Computed values

tetragonal SnPbBa2O6 (No. 123), +0.5% biaxial strain in the (001) plane / DFT (PBEsol) / volume 14.9 Å³ per atom
cubic CsO4Cl (F-43m), +2.4% biaxial strain in the (001) plane / DFT (PBE) / volume 22.8 Å³ per atom [experiment: unstrained CsO4Cl (F-43m): volume = 21.01 Å³/atom (diffraction)]
tetragonal Al3Co (No. 123) / DFT (PBE) / volume 14.2 Å³ per atom
Y2In2AlN5 (R-3m) / DFT (PBEsol) / volume 12.4 Å³ per atom
monoclinic VTaS5 (No. 6) / DFT (PBEsol) / volume 20.0 Å³ per atom
SnAl2 (Immm), -1.6% biaxial strain in the (010) plane / DFT (PBE) / volume 20.4 Å³ per atom
Cs2SnBr3I3 (R3m) / DFT (PBEsol) / volume 39.7 Å³ per atom
Ta2O5 (C2/m) / r²SCAN+SOC / volume 17.5 Å³ per atom [experiment: Ta2O5 (Pmmm): volume = 12.73 Å³/atom (diffraction)]
trigonal ordered GaSe0.5S0.5 (No. 156) / MACE-MPA-0+D3(BJ) (machine-learned potential) / volume 23.6 Å³ per atom
YSc4InN6 (Amm2), -1.2% biaxial strain in the (001) plane / DFT (PBEsol) / volume 13.8 Å³ per atom
monoclinic ordered CdSe0.25Te0.75 (No. 8), -2.4% biaxial strain in the (100) plane / PET-OMat-S (machine-learned potential) / volume 33.7 Å³ per atom
tetragonal MoV2S6 (No. 136) / PET-OMAD-S (machine-learned potential) / volume 16.9 Å³ per atom
MoWN2 (P4/mmm) / DFT (PBE) / volume 10.3 Å³ per atom
cubic CaSeO4 (No. 216) / revPBE+D3(BJ) / volume 17.6 Å³ per atom
cubic AlLaO3, +1% biaxial strain in the (001) plane / DFT (PBEsol) / volume 10.8 Å³ per atom [experiment: unstrained AlLaO3 (Pm-3m): volume = 11.11 Å³/atom (diffraction)]
CsCl-type FeCo, at 10 GPa / EAM (force field) / volume 10.8 Å³ per atom [experiment: FeCo (Pm-3m) at ambient pressure: volume = 11.66 Å³/atom (diffraction)]